DFT results

formula & symmetry & theory & result & lab value \\
\hline
(01-12) Mg6Sb3As surface & #156 & r2SCAN+rVV10 & surface energy σ 0.54 J/m2 & - \\
Mn4HTe2Br3 & P2221 & HSE06 & computed Eg 0.89 eV & - \\
SmMn2Ge2 & #139 & r2SCAN & volume 18.6 Å3/atom & - \\
Ga4Sb2O9 & #55 & r2SCAN & net magnetic moment μ 0.00 μ_B/atom & - \\
K2CrSe3 & #15 & HSE06 & computed Eg 0.46 eV & - \\
face-centered cubic Au & - & r2SCAN & energy of the top of the occupied d states -2.28 eV & - \\
Mg3ZnO4 & #221 & r2SCAN & net magnetic moment μ 0.00 μ_B/atom & - \\
Fe2O(PO4) & #109 & r2SCAN+U, by a search for non-collinear orders & net magnetic moment (non-collinear calculation) 0.00 μB per formula unit & - \\
rock-salt LaN & - & r2SCAN & formation energy -1.52 eV per atom & formation enthalpy = -303.3 kJ/mol (298 K, Barin thermochemical tables) \\
La10Co7Ga3 & #26 & r2SCAN & bulk modulus B 49 GPa & - \\
Y2Ge & #58 & r2SCAN & volume 27.1 Å3/atom & - \\
La2MgPtSe5 & #26 & r2SCAN+rVV10 & volume 25.1 Å3/atom & - \\